Calculated properties

Q: What does PBEsol give for AlPtS2 in R-3m, No. 166?
A: The atomic volume is 17.4 Å3/atom.

Measurements on AlAsO4 (P3121) find a volume of 13.68 Å³/atom (diffraction).
Task: estimate the r²SCAN result for AlAsO4 in I41/amd, No. 141.
Answer: atomic volume 9.8 Å3/atom